Computed values

Within DFT (r2SCAN), Mn₂Na₃O₄ [No. 5] is found to have a density of 3.55 g/cc and a cohesive energy of the solid of 4.10 eV atom⁻¹.
As₈MnTe [No. 36] was studied in DFT (r2SCAN), where its site magnetic moment (max.) equals 4.09 μB, its magnetisation μ0M equals 0.00 T and its magnetic energy difference ΔE = E_other − EFM (lowest-energy other order) equals -379 meV per magnetic atom.
TlNi3CoO8 [R-3m] was studied in r2SCAN+rVV10, where its G equals 33 GPa and its modulus of elasticity equals 87 GPa.
AuKO₂ [No. 127] was studied in DFT (r2SCAN), where its E_f equals -0.87 eV atom⁻¹.
Al₂Au₂Ca [No. 129] was studied in DFT (r2SCAN), where its density equals 8.06 g/cc, its cohesive energy of the solid equals 3.91 eV atom⁻¹ and its DOS at the Fermi level equals 0.39 per eV per atom.
CaBeC [P42/mmc] was studied in DFT (r2SCAN), where its density equals 2.29 g/cc, its cohesive energy of the solid equals 4.50 eV atom⁻¹ and its DOS at the Fermi level equals 0.199 per eV per atom.
Cr₂FeKSe₄ [No. 166] was studied in DFT (r2SCAN), where its net magnetization equals 0.38 μB/atom.
Within r2SCAN+rVV10, MgO₆P₂ [No. 15] is found to have an E_f of -2.63 eV atom⁻¹.
CaCrO₅Si [No. 15] (transition: Curie) was studied in r2SCAN linear response, mean field, where its linear-response mean-field estimate of the Curie point equals 657 K.
In the lab, MgS (Fm-3m) shows a density of 2.68 g/cm³ (pycnometry) and a cohesive energy of 185 kcal/mol (six-coordinate structure). Within DFT (r2SCAN), MgS [P63mc] is found to have a density of 2.06 g/cc, an energy relative to competing phases of 27 meV atom⁻¹ and a cohesive energy of the solid of 3.98 eV atom⁻¹.
Within r2SCANh, Ac₂N₂O₂Ti [No. 44] is found to have an E_f of -2.61 eV atom⁻¹.
B₂CaFe₂ [No. 139] was studied in DFT (r2SCAN), where its density equals 4.41 g/cc, its cohesive energy of the solid equals 4.92 eV atom⁻¹ and its DOS at the Fermi level equals 0.424 per eV per atom.
Within r2SCAN+U, CaMnF3 [Pm-3m] is found to have a net magnetization of 0.00 μB/atom.
Cl₂S₆ [No. 5] was studied in r2SCAN+D4, where its density equals 1.92 g/cc and its energy relative to competing phases equals 53 meV atom⁻¹.
Li₂MnO₂ [No. 71] was studied in hybrid DFT (HSE06), where its computed Eg^dir equals 2.55 eV and its density equals 3.42 g/cc.
Within r2SCAN+rVV10, MnRb₂Te₂ [No. 72] is found to have a density of 4.12 g/cc, an energy relative to competing phases of -34 meV atom⁻¹ and a cohesive energy of the solid of 3.11 eV atom⁻¹.
Br₅Fe₃O₂ [No. 5] was studied in r2SCAN+U+rVV10, where its computed band-gap energy equals 1.94 eV.
CuLuS₂ [No. 186] was studied in HSEsol, where its net magnetization equals 0.00 μB/atom.
Cs2TiN2 [Ibam] was studied in DFT-PBE, where its density equals 4.30 g/cc, its energy relative to competing phases equals 131 meV atom⁻¹ and its cohesive energy of the solid equals 4.04 eV atom⁻¹.
GaCr2TaO8 [Cmmm] was studied in DFT (r2SCAN), where its E_f equals -2.36 eV atom⁻¹.
Within diffusion Monte Carlo on cohesion (with LDA's fixed nodes, against r2SCAN), LiCaN [Pnma] is found to have a diffusion Monte Carlo correction to the cohesive energy of -0.09 eV atom⁻¹.
In the lab, CGdRh3 (Pm-3m) shows a saturation moment per atom of 1.402 μB (cubic perovskite, powder, in a saturating field, SQUID magnetometry). CGdRh₃ [No. 221] was studied in DFT (r2SCAN), where its net magnetization equals 0.00 μB/atom.
Cu₇O₈ [No. 166] was studied in DFT (r2SCAN), where its density equals 5.22 g/cc, its cohesive energy of the solid equals 3.99 eV atom⁻¹ and its DOS at the Fermi level equals 0.298 per eV per atom.
tetragonal spinel MnO₄V₂ [No. 141] was studied in r2SCAN+U+rVV10, where its E_f equals -2.42 eV atom⁻¹.